First-principles data

| compound | symmetry | case | experiment | functional | remark | result |
|---|---|---|---|---|---|---|
| Hg$_5$ZnS$_5$Te | Cm | - | - | DFT (PBEsol) | without LO-TO splitting | highest optical phonon frequency at Γ 369 cm⁻¹ |
| CaAlSbO | P6$_3$mc | - | - | PET-MAD-S 1.6+D3(BJ) (machine-learned potential) | - | bulk modulus B 62 GPa |
| beta-Sn | I4$_1$/amd | +2% biaxial strain in the (110) plane | unstrained Sn (I41/amd): volume = 27.05 Å³/atom (diffraction) | hybrid DFT (HSE06) | - | cell volume per atom 28.1 A^3/atom |
| BiAlO$_3$ | R-3 | - | - | B1WC | - | theoretical energy gap 4.16 eV |
| NiInCu$_2$ | I-4m2 | - | - | hybrid DFT (HSE06) | - | formation energy -0.06 eV per atom |
| HfZr5As8 | I-4 | - | - | DFT (PBEsol) | - | DOS within ~0.4 eV of E$_F$ 0.256 states/eV per atom; Voigt–Reuss–Hill shear modulus 70.09 GPa; Hill-averaged Young's modulus 177.6 GPa; Γ-point frequency of the computational cell's topmost phonon branch 234.7 cm⁻¹; ΔH$_{mix}$ relative to Hf$_3$As$_4$ (I-43d) and Zr$_3$As$_4$ (I-43d) -0.182 meV atom⁻¹; Voigt-Reuss-Hill Poisson ratio ν$_{VRH}$ 0.267 |
| PdAlO2 | P63/mmc | on the lattice of PdGaO2 | - | MS2 | - | DOS within ~0.2 eV of E$_F$ 0.117 states/eV per atom |
| NaSrLaBr6 | P3 | - | - | GW (G0W0@r²SCAN) | - | theoretical energy gap 6.53 eV |
| BaAgGa3 | I-4m2 | - | - | DFT (PBEsol) | - | lowest optical phonon frequency at Γ (imaginary shown as negative) 50.89 cm⁻¹ |
| Ba$_4$Mg$_2$AgAuSn$_4$ | Imm2 | - | - | DFT (PBEsol) | doubtful: it relaxed to a cell whose proportions differ from the given one's by over 8% | Debye temperature derived from elastic moduli 179.6 K |
| Pb$_3$GeTe$_8$ | P422 | - | - | DFT (r2SCAN) | doubtful: the cell and its end members may not have kept one structure | ΔH$_{mix}$ relative to PbTe$_2$ (I4/mcm) and GeTe$_2$ (I4/mcm) 8.060 meV atom⁻¹ |
| SbAsBi6 | R3m | - | - | BLYP+D3(BJ)+SOC | - | cell volume per atom 33.8 A^3/atom |